Calculated properties

Task: estimate the SevenNet-l3i5 (machine-learned potential) result for Pb2CGe [#160].
Answer: E_form 0.98 eV per atom

Task: estimate the revTPSS result for GaIn2As2Sb [#44] (remark: doubtful: it includes the strain energy of another functional's geometry).
Answer: E_form -0.15 eV per atom

Q: What does DFT-PBEsol give for Al2Ga2Sr [#44]?
A: The E_form is -0.33 eV per atom.

Q: What does DFT-PBE give for Cs5AgSeS2 [Cm]?
A: The E_form is -0.84 eV per atom.

Task: estimate the DFT (LDA) result for Al2CuAu [#11] (remark: doubtful: it includes the strain energy of another functional's geometry).
Answer: E_form -0.26 eV per atom

Q: What does MACE-MPA-0 (machine-learned potential) give for Al2Ga2In3As7 [#160]?
A: The E_form is -0.31 eV per atom.

Q: What does DFT-PBEsol give for Ag8O3F [#164]?
A: The E_form is -0.19 eV per atom.

Q: What does DFT-PBEsol give for HfCo2Si2 [#139]?
A: The E_form is -0.84 eV per atom.

Task: estimate the PET-OMat-S+D3(BJ) (machine-learned potential) result for 2H-GaSb.
Answer: E_form -0.08 eV per atom
Experiment gives GaSb (ZnS type, F-43m) a formation enthalpy of -41.7 kJ/mol (298 K).

Task: estimate the WC result for Ta2ScLaO8 [#21].
Answer: E_form -3.28 eV per atom

Task: estimate the PBE+D3(BJ) result for ordered In0.5Ga0.5Se [#6].
Answer: E_form -0.51 eV per atom

Q: What does BLYP give for ScLi [#129] (remark: doubtful: it includes the strain energy of another functional's geometry)?
A: The E_form is 0.06 eV per atom.

Q: What does rev-vdW-DF2 give for 2H-VS2 [#194] (remark: doubtful: it includes the strain energy of another functional's geometry)?
A: The E_form is -1.03 eV per atom.

Q: What does WC give for NiAs-type CuSn [#194] (remark: doubtful: it includes the strain energy of another functional's geometry)?
A: The E_form is 0.04 eV per atom.

Task: estimate the DFT-PBEsol result for ordered CsCd0.5Hg0.5Br3 [#164].
Answer: E_form -1.29 eV per atom

Q: What does PET-OMat-S (machine-learned potential) give for ordered CdTe0.75S0.25 [#221]?
A: The E_form is -0.28 eV per atom.

Task: estimate the DFT (LDA) result for Pb4AgO4Cl [#85] (remark: doubtful: it includes the strain energy of another functional's geometry).
Answer: E_form -1.07 eV per atom

Q: What does DFT (LDA) give for FeAl3Co4 [#229]?
A: The E_form is -0.50 eV per atom.

Task: estimate the MACE-MPA-0 (machine-learned potential) result for Be3ZnSTeSe2 [Cm].
Answer: E_form -0.66 eV per atom

Q: What does PET-OMat-S (machine-learned potential) give for a nanosheet of SnSb2Te4 [#166] (1L) (remark: doubtful: it includes the strain energy of another functional's geometry)?
A: The E_form is -0.18 eV per atom.

Q: What does PET-OMAD-S (machine-learned potential) give for Pt3PdGe2Si2 [#9]?
A: The E_form is -0.62 eV per atom.

Task: estimate the DFT-PBE result for PbMg2S3O12 [P63/m].
Answer: E_form -1.80 eV per atom

Task: estimate the revPBE result for AlN [F-43m] (remark: doubtful: it includes the strain energy of another functional's geometry).
Answer: E_form -1.18 eV per atom
Measurements on AlN (hexagonal, P63mc) find a formation enthalpy of -318 kJ/mol (298 K).

Task: estimate the r2SCAN+D3(BJ) result for ordered BiTe0.5Se0.5 [#156] (remark: doubtful: it includes the strain energy of another functional's geometry).
Answer: E_form -0.28 eV per atom

Task: estimate the DFT-PBE result for Ag3CuHf2Sc2 [#107] (remark: doubtful: it includes the strain energy of another functional's geometry).
Answer: E_form -0.10 eV per atom

Task: estimate the TPSS result for Nb2Ta2C3N [#156] (remark: doubtful: it includes the strain energy of another functional's geometry).
Answer: E_form -0.75 eV per atom

Task: estimate the DFT-PBE result for half-Heusler SnAuSc [#216] (remark: doubtful: it includes the strain energy of another functional's geometry).
Answer: E_form -0.77 eV per atom

Q: What does DFT-PBEsol give for Ga2In3AlAs6 [#1]?
A: The E_form is -0.26 eV per atom.

Task: estimate the PET-MAD-S 1.6 (machine-learned potential) result for Sn6Cu5Au [#164].
Answer: E_form -0.01 eV per atom

Task: estimate the optB88-vdW result for ordered Ba0.5Sr0.5Hf0.5Zr0.5O3 [#47].
Answer: E_form -3.76 eV per atom

Task: estimate the DFT (LDA) result for YTaO4 [P2/c].
Answer: E_form -3.67 eV per atom
Measurements on it find a formation enthalpy of -2067 kJ/mol (M' monoclinic, powder, 298 K, oxide melt solution calorimetry with literature oxide enthalpies).

Q: What does DFT-PBEsol give for SnHfSr2O6 [#87]?
A: The E_form is -2.94 eV per atom.